Formula & Space group & System & Functional & Mean atomic volume [Å3/atom] & experimental value \\
\hline
BiCaCsBr$_6$ & No. 162 & - & HSE06 & 42.8 & - \\
Zr3Ru3Ge2Si & P-62m & - & HSE06 & 16.0 & - \\
Ni$_3$IrTi$_4$ & No. 166 & - & PBEsol & 13.5 & - \\
Mg2BeCd3Te6 & P3m1 & - & PET-OMat-S (machine-learned potential) & 33.5 & - \\
NbTe$_2$ & No. 194 & +2% biaxial strain in the (0001) plane & rev-vdW-DF2 & 26.8 & unstrained NbTe2 (C2/m): volume = 26.20 Å³/atom (diffraction) \\
AuRbF$_4$ & No. 123 & at 5 GPa & MACE-MPA-0 (machine-learned potential) & 18.2 & AuRbF4 (I4/mcm) at ambient pressure: volume = 18.86 Å³/atom (diffraction) \\
L12 Co$_3$Ti & - & -3% biaxial strain in the (110) plane & MEAM (force field) & 11.3 & unstrained Co3Ti (Pm-3m): volume = 11.38 Å³/atom (diffraction) \\
Sn$_4$AgAu & No. 227 & - & PBEsol & 24.8 & - \\